Computed values

monoclinic NbO5P [Cc] by r2SCAN, of the electrons alone, at long wavelengths -> birefringence 0.162, refractive index (RI) 1.919
monoclinic BiSbB6O12 [P2] by r2SCANh, of the electrons alone, at long wavelengths -> birefringence 0.170, refractive index (RI) 1.787
hexagonal Al4CuO8H3 [P-6m2] by r2SCAN, of the electrons alone, at long wavelengths -> birefringence 0.074, refractive index (RI) 1.887
triclinic MnSi3P5 [P1] by r2SCAN, of the electrons alone, at long wavelengths -> birefringence 0.403, refractive index (RI) 4.100
monoclinic In2Pb3S6 [C2/m] by r2SCAN, of the electrons alone, at long wavelengths -> birefringence 0.135, refractive index (RI) 3.170
monoclinic HfO2 [P21/c] by r2SCAN, of the electrons alone, at long wavelengths -> birefringence 0.083, refractive index (RI) 2.131 [lab value: HfO2 (monoclinic, P21/c): refractive index 1.88 (film, at 630 nm, sputtered 120 min, 410 nm thick, spectrophotometry)]
monoclinic GaHg2SCl2 [C2/m] by HSEsol, of the electrons alone, at long wavelengths -> birefringence 0.820, refractive index (RI) 2.114
monoclinic InFeF5 [C2/c] by HSE06, on the structure from r2SCAN+U, of the electrons alone, at long wavelengths -> birefringence 0.007, refractive index (RI) 1.506
Ba3Nb5O14N [Pc] by r2SCANh, of the electrons alone, at long wavelengths -> birefringence 0.073, refractive index (RI) 2.227
Ga2Se5 [Pnnm] by r2SCANh, of the electrons alone, at long wavelengths -> birefringence 0.830, refractive index (RI) 2.892
trigonal Zn(OH)2·H2O [P31c] by r2SCAN, of the electrons alone, at long wavelengths -> birefringence 0.011, refractive index (RI) 1.478
tetragonal TaAlO4 [I41/a] by r2SCAN, of the electrons alone, at long wavelengths -> birefringence 0.016, refractive index (RI) 2.159
monoclinic TaBiO4 [C2/c] by HSE06, of the electrons alone, at long wavelengths -> birefringence 0.168, refractive index (RI) 2.251
rhombohedral AuYO2 [R-3m] by r2SCANh, of the electrons alone, at long wavelengths -> birefringence 0.110, refractive index (RI) 2.204
CrMoO6 [P21/c] by r2SCAN, of the electrons alone, at long wavelengths -> birefringence 0.464, refractive index (RI) 1.993
rhombohedral W2V2O11 [R-3m] by r2SCAN+U, of the electrons alone, at long wavelengths -> birefringence 0.205, refractive index (RI) 2.327
orthorhombic VNaO3 [Amm2] by r2SCAN+U, of the electrons alone, at long wavelengths -> birefringence 0.515, refractive index (RI) 2.209 [lab value: VNaO3 (β, metamunirite, Pnma): refractive index 1.78 (at 589 nm, least principal value)]
LiAl2O4H [R-3m] by r2SCAN, of the electrons alone, at long wavelengths -> birefringence 0.030, refractive index (RI) 1.698
rhombohedral ScLaO3 [R3c] by r2SCAN, of the electrons alone, at long wavelengths -> birefringence 0.091, refractive index (RI) 2.156 [lab value: ScLaO3 (Pnma): refractive index 2.15 (film, ellipsometry at 400 nm)]
rhombohedral SnBi2Te4 [R-3m] by r2SCAN, of the electrons alone, at long wavelengths -> birefringence 0.888, refractive index (RI) 5.531
hexagonal ScCu2KB2S6 [P63/m] by HSE06, of the electrons alone, at long wavelengths -> birefringence 0.611, refractive index (RI) 2.141
rhombohedral MgBa2B3C3O9N3 [R3] by HSE06, of the electrons alone, at long wavelengths -> birefringence 0.206, refractive index (RI) 1.719
orthorhombic TiCuGd2O6 [Pmc21] by HSE06, on the structure from r2SCAN+U, of the electrons alone, at long wavelengths -> birefringence 0.113, refractive index (RI) 2.047
triclinic TiZrCa2Si2O10 [P-1] by PBE0, of the electrons alone, at long wavelengths -> birefringence 0.128, refractive index (RI) 1.868